{"compound": "rhombohedral antimony", "system": "-1.5% [1-100] uniaxial strain", "lab value": "unstrained Sb (R-3m): volume = 30.21 Å³/atom (299 K, diffraction)", "method": "DFT (PBE)", "average volume per atom [Å³/atom]": 31.6}
{"compound": "orthorhombic RuOsB4", "space_group": "Pmm2, orthorhombic", "system": "+2% biaxial strain in (001), no Poisson relaxation", "method": "rev-vdW-DF2", "theoretical bandgap [eV]": 0.00}
{"compound": "orthorhombic AlMo", "space_group": "Cmmm, orthorhombic", "method": "DFT (PBE)", "bulk modulus B [GPa]": 177}
{"compound": "Nb4CrN5", "space_group": "R-3m", "method": "DFT (LDA)", "average volume per atom [Å³/atom]": 9.9}
{"compound": "trigonal ordered AlSb0.5As0.5", "space_group": "P3m1, trigonal", "system": "in the Ga2SbAs lattice", "method": "PBE+D3(BJ)", "remark": "without LO-TO splitting", "highest-frequency Γ mode without LO–TO splitting [cm-1]": 361}
{"compound": "monoclinic ordered Ga0.5Al1.5O3", "space_group": "Cm, monoclinic", "system": "under biaxial strain of -2% in the (100) plane", "method": "PET-MAD-S 1.6 (machine-learned potential)", "strain energy Es [meV per atom]": 7.993, "average in-plane stress (σxx + σyy)/2 (tensile > 0) [GPa]": -6.607}
{"compound": "trigonal Ti3GeO8", "space_group": "P3m1, trigonal", "system": "under biaxial strain of -1% in the (11-20) plane", "method": "DFT (PBEsol)", "strain energy Es [meV per atom]": 1.513, "average in-plane stress (σxx + σyy)/2 (tensile > 0) [GPa]": -0.922}
{"compound": "Mg3CdZn2S6", "space_group": "P3m1", "system": "on the lattice of Mg3CdZn2Se6", "method": "revPBE", "conduction-band effective mass [m_e]": 0.19}
{"compound": "spinel cadmium chromium sulfide", "system": "FM spin arrangement", "lab value": "CdCr2S4 (normal cubic spinel, Fd-3m): ordered moment = 3 μB (single crystal, for Cr, 2 K, SQUID magnetometry)", "method": "LDA+U", "maximum site-projected spin moment [μ_B]": 2.871}
{"compound": "Ga2CS", "space_group": "R3m", "system": "+2% uniaxial strain along [0001]", "method": "GW (G0W0@PBE)", "theoretical bandgap [eV]": 1.43}
{"compound": "trigonal ordered W0.5Mo0.5N", "space_group": "P3m1, trigonal", "system": "+3.6% [11-20] uniaxial strain", "method": "DFT (PBEsol)", "mean lateral strain ε_lat [%]": -0.886}
{"compound": "Ta3VC2", "space_group": "P63/mmc", "method": "MACE-MPA-0 (machine-learned potential)", "bulk modulus B [GPa]": 257}